crystal	space group	case	experiment	method	remark	result
Mg1 Zr3	Pm-3m, No. 221	-	-	MACE-MPA-0 (machine-learned potential)	-	volume per atom 22.2 A^3/atom
Pt2MgGa	P4/mmm	-	-	DFT-PBEsol	-	ΔHf -0.72 eV per atom
Hf1 Mo1 Ti1 Zn1	P4mm, No. 99	-	-	PET-OMat-S (machine-learned potential)	-	isotropic shear modulus μ (Hill approximation) 33.37 GPa; E_Hill 91.54 GPa; elastic constant C11 183.2 GPa; elastic constant C12 104.4 GPa; elastic constant C13 90.49 GPa; elastic constant C33 144.3 GPa
Ge2 Ir3 Ni3 Si1	P-62m, No. 189	-	-	DFT-PBEsol	-	volume per atom 12.6 A^3/atom
ordered Mg0.8Zn0.2O	I4/m, No. 87	+1.5% biaxial strain parallel to (100), zero out-of-plane strain	-	DFT (LDA)	-	energy relative to the unstrained structure 5.133 meV per atom; mean in-plane normal stress in the tension-positive convention 5.745 GPa
Cu1 Pd2 Sn4	R-3m, No. 166	+1.6% isotropic strain within the (10-10) plane	-	N12	-	volume per atom 20.8 A^3/atom
HfSiO4	I41/amd	-	volume 10.73 Å³/atom (diffraction)	DFT (LDA)	-	volume per atom 10.4 A^3/atom
half-Heusler TaIrGe	-	+0.8% isotropic strain within the (110) plane	-	DFT-PBEsol	-	energy relative to the unstrained structure 2.148 meV per atom; mean in-plane normal stress in the tension-positive convention 2.681 GPa
Au1 H5 Rb2	I4mm, No. 107	-	-	WC	-	lowest ω_opt(Γ) (< 0 if imaginary) 59.65 cm-1
c-zirconium(IV) nitride	I-43d, No. 220	-2% isotropic strain within the (001) plane	-	PET-OMat-S (machine-learned potential)	-	lowest ω_opt(Γ) (< 0 if imaginary) 125.4 cm-1
Au1 La1 Te1	P4/nmm, No. 129	-	-	DFT-HSE06	-	lowest ω_opt(Γ) (< 0 if imaginary) 31.82 cm-1
Rb2PBr5	I4mm	-	-	DFT-PBEsol	-	volume per atom 34.4 A^3/atom
Au2 Mg1 Ta1	P4/mmm, No. 123	-	-	DFT (LDA)	doubtful: it includes the strain energy of another functional's geometry	ΔHf -0.32 eV per atom
F2 O2 P1 Y1	P-4m2, No. 115	-	-	DFT-HSE06	-	N(E) within ~0.2 eV of EF 0.091 states/eV per atom
CdSiCl6	R-3	-	-	DFT-PBEsol	doubtful	hole conductivity effective mass (directional harmonic mean) 1.743 mₑ
ordered In0.2Al0.8As0.4Sb0.6	Cm, No. 8	uniaxial strain ∥ [010]: -2%	-	DFT-HSE06	-	first-shell In bond distance (max.) 2.790 Å; average lateral strain 0.499 %
Ca2 In2 La4 O1 S1	I4/mmm, No. 139	-	-	DFT-r2SCAN	doubtful	maximum zone-centre phonon frequency ω_max of the modelled cell 351.8 cm-1
Cl1 F5 Si2	I4mm, No. 107	-	-	SCAN0	-	volume per atom 20.0 A^3/atom
ordered VSe1.5Te0.5	P-6m2, No. 187	-	-	PBEsol+DMFT	-	calculated band gap 0.00 eV
Ca3 Rb1 Sr2	P4/mmm, No. 123	-	-	DFT-HSE06	-	N(E) within ~0.2 eV of EF 0.946 states/eV per atom
molybdenum phosphide (MoP)	Cmcm, No. 63	-	MoP (P-6m2): highest zone-centre phonon 409 cm⁻¹ (single crystal, Raman at room temperature)	DFT (LDA)	without LO-TO splitting	highest phonon wavenumber at q = 0 (without LO–TO splitting) 449 cm-1
Cl6 Cs1 Sb1 Zn1	P312, No. 149	-	-	v2-sregTM	-	conduction-band effective mass 1.28 mₑ
Ag1 Al5 Ta2	P4/mmm, No. 123	-	-	DFT (LDA)	doubtful: it includes the strain energy of another functional's geometry	ΔHf -0.11 eV per atom
C3 Hf1 Nb2	P-3m1, No. 164	-	-	MACE-MPA-0 (machine-learned potential)	-	ΔHf -0.51 eV per atom
Mo1 S1 Se1	Pnma, No. 62	-	-	DFT-r2SCAN	-	calculated density 6.465 g/cm3; mean nearest-neighbor separation 2.487 Å; length of lattice vector a 9.226 Å; unit-cell parameter b 3.389 Å; lattice parameter c 6.802 Å; average nearest-neighbor distance at the 7-coordinate Mo site 2.545 Å
Na2 S4 Sc1 Y1	P2/m, No. 10	-	-	DFT-PBEsol	-	ΔHf -1.84 eV per atom
Ge1 La1 Ni4	Cmmm, No. 65	-	-	DFT-r2SCAN	-	length of lattice vector a 5.172 Å; unit-cell parameter b 8.408 Å; lattice parameter c 4.013 Å; calculated density 8.493 g/cm3; mean nearest-neighbor separation 2.513 Å; avg. distance from Ge to its 8 NNs 2.456 Å
Ra2LaBiO6	C2/m	-	-	DFT-PBEsol	-	isotropic shear modulus μ (Hill approximation) 42.03 GPa; E_Hill 112.2 GPa; VRH Poisson's ratio 0.335; polycrystalline P-wave velocity 4.438 km s⁻¹; transverse acoustic velocity vT in polycrystalline form 2.208 km s⁻¹
Ag1 Al2 Li1 Se1 Te3	Cm, No. 8	-	-	DFT-PBEsol	-	hole conductivity effective mass (directional harmonic mean) 0.561 mₑ; isotropic shear modulus μ (Hill approximation) 15.46 GPa; E_Hill 41.26 GPa; maximum zone-centre phonon frequency ω_max of the modelled cell 378.6 cm-1; mixing enthalpy with respect to I-42m LiAgAl2Se4 and I-42m LiAgAl2Te4 6.787 meV per atom; VRH Poisson's ratio 0.334
Ba4Te3O	Pm-3m	-	-	WC	-	conduction-band effective mass 0.38 mₑ
Ag1 O2 Pd1	Pmmm, No. 47	-	-	DFT-PBEsol	without LO-TO splitting	highest phonon wavenumber at q = 0 (without LO–TO splitting) 544 cm-1
CsInF2Cl2	P4/mmm	-	-	PET-MAD-S 1.6 (machine-learned potential)	-	bulk modulus B0 43 GPa